First-principles data

When MgCdZnO3 in Cm, monoclinic (under biaxial strain of +0.5% in the (001) plane) is calculated with PBEsol, the V/N is 13 Å³/atom. We ran PBE on a sheet of HfSnSe2S2 and found that its nearest-neighbor distance averaged over all atoms is 2.590 Å, its vertical distance between the top and bottom atoms is 3.087 Å, its unit-cell edge length a is 3.720 Å, its b-axis length is 6.606 Å and its average of the 6 shortest interatomic distances from the Hf site is 2.641 Å. When ordered W0.5Mo0.5SeTe in P3m1, trigonal (under biaxial strain of +2.25% in the (0001) plane) is calculated with GW (G0W0@PBEsol), the calculated bandgap is 0.9 eV. When Zr2Te3 in R-3, rhombohedral (ε_[0001] = +0.5%, uniaxial) is calculated with PBEsol, the unit-cell edge length a is 6.814 Å, the c-axis length is 20.23 Å, the density is 6.925 g/cm3, the nearest-neighbor distance averaged over all atoms is 2.869 Å, the d_min(Te–first shell) is 2.854 Å and the longest Te–X distance (X = first-shell neighbor) is 2.920 Å. When KMgLaTeO6 in F-43m, cubic is calculated with PBE, the electron effective mass m* is 0.39 m_e. When ordered SnSe0.5Te1.5 in P3m1, trigonal is calculated with rVV10 (remark: doubtful), the DOS within ~0.4 eV of E_F is 0.584 states/eV per atom. When ordered In0.5Ga1.5O3 in R32, rhombohedral is calculated with PBE+D3(BJ) (remark: doubtful: it includes the strain energy of another functional's geometry), the formation enthalpy is -1.8 eV atom⁻¹. When ordered MnGeSe1.5Te0.5 in Pm, monoclinic ([100] axis strained by -2.4%, remaining dimensions unchanged) is calculated with rev-vdW-DF2, the DOS within ~0.2 eV of E_F is 0.316 states/eV per atom, the electron spin polarization in an energy window around E_F is -15.17 %, the highest spin moment of any atom is 4.238 μ_B, the E_strain is 3.688 meV atom⁻¹ and the axial stress under uniaxial loading (tensile positive) is -2.159 GPa. We ran r2SCAN on TiTa5Al6 in P2/m, monoclinic (at a pressure of 12 GPa) and found that its DOS within ~0.4 eV of E_F is 0.418 states/eV per atom. When α-BiB3O6 is calculated with PBE, the formation enthalpy is -2.1 eV atom⁻¹. We ran MACE-MPA-0 (machine-learned potential) on Ni3Cu5 in Cm, monoclinic ((001) biaxial strain, ε_∥ = +2.25%, ε_⊥ = 0) and found that its E_strain is 11.67 meV atom⁻¹ and its avg. in-plane stress (+ = tension) is 6.823 GPa. We ran PBEsol on Na2H2OTe in Pm, monoclinic ([010] axis strained by -3%, remaining dimensions unchanged) and found that its E_strain is 2.650 meV atom⁻¹ and its axial stress under uniaxial loading (tensile positive) is -1.492 GPa. When NiAl in R-3m, rhombohedral (ε_[1-100] = +1.6%, uniaxial) is calculated with PBE, the DOS within ~0.2 eV of E_F is 0.391 states/eV per atom and the average electron speed at the Fermi level is 6.441 10⁵ m/s. We ran PBEsol on ordered AlP0.5As0.5 in R3m, rhombohedral (under biaxial strain of +0.5% in the (0001) plane) and found that its V/N is 22 Å³/atom. When EuMn4Al8 in I4/mmm, tetragonal is calculated with PBE+U, the magnetization M is 0.0 μB/atom. When Nb3HfO8 in Immm, orthorhombic is calculated with r2SCAN, the density is 6.730 g/cm3, the nearest-neighbor distance averaged over all atoms is 2.010 Å, the unit-cell edge length a is 6.917 Å, the b-axis length is 6.923 Å and the c-axis length is 12.06 Å. We ran PBE+D3(BJ) on TiSnTe4 in P2/m (+2% uniaxial strain along [010]) and found that its V/N is 29 Å³/atom. When ordered In0.25Ga0.75Se0.75S0.25 in P3m1, trigonal (at a pressure of 6 GPa) is calculated with rev-vdW-DF2, the calculated E_g^dir is 0.632 eV. We ran PBEsol+D3(BJ) on beta-LiAlH4 and found that its V/N is 8 Å³/atom. When LiAlH4 (P21/c) is measured, the volume is 11.47 Å³/atom (diffraction). When calcite-type ScBO3 (shear strain of +1.2% between the [0001] and [1-100] directions) is calculated with PBEsol, the nearest-neighbor distance averaged over all atoms is 1.530 Å, the d_min(O–first shell) is 1.384 Å and the longest O–X distance (X = first-shell neighbor) is 1.384 Å. We ran r2SCAN on PTaO4 in Cmmm, orthorhombic (in the AsTaO4 lattice) and found that its calculated bandgap is 0.5 eV. We ran rev-vdW-DF2 on ordered W0.5Mo0.5O3 in P21/m, monoclinic (P21/m site ordering, fraction of unlike pairs = 33%) and found that its V/N is 13 Å³/atom. When MgEu4Tl in Fmmm, orthorhombic is calculated with PBE+U, the magnetization M is 5.0 μB/atom. When MnP-type PtGe in Pnma (+6.75% shear strain between [001] and [010]) is calculated with PBE, the DOS within ~0.2 eV of E_F is 0.276 states/eV per atom.